First-principles data

| Formula | Space group | Case | Theory | Remark | Result | experimental value |
|---|---|---|---|---|---|---|
| LiCo6Ge6 | P6/mmm | - | DFT (PBEsol) | - | a-axis length 4.971 angstrom; unit cell dimension c 7.582 angstrom; theoretical density 8.149 g/cm³; mean nearest-neighbor separation 2.407 angstrom; minimum nearest-neighbour distance 2.376 angstrom | a = 5.048, c = 7.729 Å (single crystal, X-ray diffraction), density 7.67 g/cm³ |
| Au2Cu13 | P-1 | Li_{Au} defect, 1-in-4 replacement | r2SCAN meta-GGA | - | a-axis length 5.751 angstrom; unit-cell parameter b 5.781 angstrom; unit cell dimension c 6.331 angstrom; mean dopant-site bond length (CN = 12) 2.580 angstrom; relative change in volume per atom -1.664 % | - |
| NaBeAs | P63/mmc | Sr_{Na} defect, 1-in-8 replacement | r2SCAN meta-GGA | - | a-axis length 3.826 angstrom; unit cell dimension c 9.008 angstrom; mean dopant-site bond length (CN = 12) 3.185 angstrom; relative change in volume per atom 1.990 % | - |
| CrCo3 | - | slab model of the (0001) surface, with a thickness of about 8 Å | DFT (PBEsol) | doubtful | a-axis length 4.904 angstrom; mean nearest-neighbor separation 2.375 angstrom; thickness t measured between outermost atomic centres 5.834 angstrom | - |
| 3R beta-CuCNS | R3m | Co_{Cu} defect, dopant: Co, 12.5% | r2SCAN meta-GGA | - | a-axis length 3.787 angstrom; unit cell dimension c 16.30 angstrom; ⟨d_NN⟩ at the dopant site 1.892 angstrom; relative change in volume per atom -0.429 % | - |
| tetragonal YC2 | I4/mmm | O substituting for C, 1 in 16 | r2SCAN meta-GGA | - | a-axis length 3.681 angstrom; unit cell dimension c 6.180 angstrom; relative change in volume per atom -0.001 % | - |
| α-boron | R-3m | Te_{B} defect (6-fold site), 1-in-48 replacement | r2SCAN meta-GGA | - | a-axis length 4.980 angstrom; unit cell dimension c 12.71 angstrom; mean dopant-site bond length (CN = 6) 2.215 angstrom; relative change in volume per atom 5.995 % | - |
| Ti2Hf3C3N2 | R3m | - | r2SCAN meta-GGA | - | a-axis length 3.176 angstrom; unit cell dimension c 38.77 angstrom | - |
| Cu3Au-type ZrPt3 | - | - | r2SCAN meta-GGA | - | a-axis length 4.024 angstrom; theoretical density 17.24 g/cm³; mean nearest-neighbor separation 2.845 angstrom; mean nearest-neighbour (NN) distance of zirconium for a coordination number of 12 2.846 angstrom | a = 3.99 Å (diffraction) |
| IrCo2Ni2Al5 | P4mm | - | r2SCAN meta-GGA | - | a-axis length 2.902 angstrom; unit cell dimension c 14.26 angstrom; theoretical density 7.778 g/cm³; mean nearest-neighbor separation 2.481 angstrom; minimum nearest-neighbour distance 2.463 angstrom | - |
| Zn2Cl3Br | Pmm2 | Al_{Zn} defect (next to 2 Br and 2 Cl), 1-in-8 replacement | r2SCAN+D3(BJ) | - | a-axis length 3.769 angstrom; unit-cell parameter b 3.739 angstrom; unit cell dimension c 10.98 angstrom; mean dopant-site bond length (CN = 4) 2.231 angstrom; relative change in volume per atom 3.636 % | - |
| CrNi7 | P-6m2 | Co_{Ni} defect (site 3 of 3), 1-in-21 replacement | DFT (PBEsol) | - | a-axis length 4.914 angstrom; unit cell dimension c 3.994 angstrom; mean dopant-site bond length (CN = 12) 2.446 angstrom; relative change in volume per atom -0.092 % | - |